First-principles data

We ran RPBE on the (103) facet of orthorhombic cerium nickel nitride (Ce<sub>2</sub>NiN<sub>3</sub>) (Immm, orthorhombic) (slab: large) and found that its H adsorption energy (RPBE) is -0.77 eV, its S adsorption energy (RPBE) is 0.44 eV and its DFT-RPBE ΔΔE_ads(H − S) is -1.21 eV.
When orthorhombic iridium vanadium telluride (Ir<sub>2</sub>VTe<sub>2</sub>) (Pnma, orthorhombic) is calculated with r2SCAN+rVV10, the volume per atom is 20.5 Å3/atom.
We ran HSE on monoclinic Ag2 Ge1 S3 (Cc, monoclinic) and found that its calculated energy gap is 2.06 eV. In the lab, Ag2 Ge1 S3 (Cmc21) shows a band gap of 1.98 eV (optical absorption edge).
When CdBe4Te5 (I-4m2) is calculated with the study of doping limits (r2SCAN, against HSE06's band edges), the n-type doping limit below the conduction band minimum is 1.03 eV and the p-type doping limit relative to the valence band maximum is -0.78 eV.
When tetragonal As1 Cu1 Ge1 Zr1 (P4/nmm, tetragonal) is calculated with r²SCAN, the net spin moment is 0.00 μB per atom.
When monoclinic O7 Sc2 Si2(10-2) surface (P2<sub>1</sub>/c, monoclinic) is calculated with r²SCAN, the γ<sub>surf</sub> is 0.94 J m⁻².
We ran r2SCAN+rVV10 on rhombohedral Ge1 Sb1 Te3 (R-3, rhombohedral) and found that its calculated energy gap is 0.35 eV.
When GdHI2 (P63/mmc) is calculated with r2SCAN+rVV10, the energy barrier for interlayer sliding is 1.15 meV/Å^2.
We ran r²SCAN on interstitial H in Ca5Ge3 (I4/mcm) (remark: in a cell of 16 atoms) and found that its H–host binding energy for a single guest atom is 0.80 eV and its ΔV<sub>rel</sub>(H_i) is -5.2 Å³.
When monoclinic O3 P4 S6 (P2<sub>1</sub>/m, monoclinic) is calculated with HSE, the calculated E<sub>g</sub>^dir is 4.13 eV.
When rhombohedral calcium lutetium oxide (Ca<sub>3</sub>Lu<sub>4</sub>O<sub>9</sub>) (R3, rhombohedral) is calculated with HSE, the calculated E<sub>g</sub>^dir is 5.42 eV.
We ran r²SCAN on Pb5HfTi4O15 (Cm) and found that its net spin moment is 0.00 μB per atom.
We ran r²SCAN on tetragonal intermetallic Ti<sub>5</sub>Re<sub>4</sub>Zn (P4/mmm, tetragonal) and found that its elongation of the Wulff shape is 1, its flatness of the equilibrium crystal habit is 1.42, its Wulff area ratio A<sub>hkl</sub>/A<sub>total</sub> for the dominant form is 33.1 %, its average surface energy of the equilibrium crystal shape is 2.44 J m⁻², its formation energy ΔE<sub>f</sub> for a 5 nm crystallite is -0.120 eV atom⁻¹ and its equilibrium morphology sphericity is 0.92.
We ran r²SCAN on orthorhombic lanthanum gold germanide (La<sub>4</sub>AuGe<sub>3</sub>) (Pmm2, orthorhombic) and found that its ρ<sub>calc</sub> is 7.32 g/cm3, its decomposition energy ΔE<sub>d</sub> (compound minus competing phases) is 66 meV atom⁻¹, its E<sub>coh</sub> is 4.75 eV atom⁻¹ and its electronic density of states at the Fermi level N(E<sub>F</sub>) is 0.51 per eV per atom.
When full-Heusler Co<sub>2</sub>FeGe(110) surface is calculated with RPBE (remark: on (110), C next to Co and Fe, O to Co, Fe and Ge), the E<sub>ads</sub>(dissociated CO, adjacent fragments, RPBE) is -0.32 eV.
When a neutral oxygen monovacancy in rhombohedral Bi6 O12 Sb1 (R-3, rhombohedral) is calculated with r²SCAN, the ΔM<sub>tot</sub> per vacancy is 0.00 μB.
We ran r²SCAN on the (001) surface of AgZn2GaS4 (I-42m) and found that its γ<sub>surf</sub> is 0.63 J m⁻².
When Mn16O31Se (Cm) is calculated with HSE, the ρ<sub>calc</sub> is 5.35 g/cm3 and the decomposition energy ΔE<sub>d</sub> (compound minus competing phases) is 150 meV atom⁻¹.
We ran r²SCAN on cubic intermetallic GdCu<sub>4</sub>Hg(110) surface (F-43m, cubic) and found that its γ<sub>surf</sub> is 1.51 J m⁻².
When hexagonal Ge1 Hf2 N1 (P6<sub>3</sub>/mmc, hexagonal) is calculated with r²SCAN, the elongation of the Wulff shape is 1.4, the flatness of the equilibrium crystal habit is 1, the Wulff area ratio A<sub>hkl</sub>/A<sub>total</sub> for the dominant form is 45 %, the average surface energy of the equilibrium crystal shape is 1.624 J m⁻², the formation energy ΔE<sub>f</sub> for a 5 nm crystallite is -0.988 eV atom⁻¹ and the equilibrium morphology sphericity is 0.93.
We ran PBE0 on triclinic Al8 Be8 Co1 N24 Si7 (P1, triclinic) (remark: the magnetic order is undecided) and found that its maximum local magnetic moment is 2.94 μB and its μ_0M_s is 0.13 T.
When orthorhombic barium lutetium oxide (Ba<sub>4</sub>Lu<sub>6</sub>O<sub>13</sub>) (Iba2, orthorhombic) is calculated with the study of doping limits (r2SCAN, against HSE06's band edges), the p-type doping limit relative to the valence band maximum is 0.39 eV.
When tetragonal hafnium silicide (Hf<sub>2</sub>Si) (I4/mcm, tetragonal) is calculated with LDA, the ρ<sub>calc</sub> is 12.05 g/cm3, the decomposition energy ΔE<sub>d</sub> (compound minus competing phases) is -63 meV atom⁻¹ and the electronic density of states at the Fermi level N(E<sub>F</sub>) is 0.41 per eV per atom. When it is measured, the density is 11.7 g/cm³ (C16, X-ray density).
We ran r2SCAN+rVV10 on tetragonal terbium indium selenide (Tb<sub>4</sub>InSe<sub>3</sub>) (I4/mmm, tetragonal) and found that its bulk modulus is 76 GPa.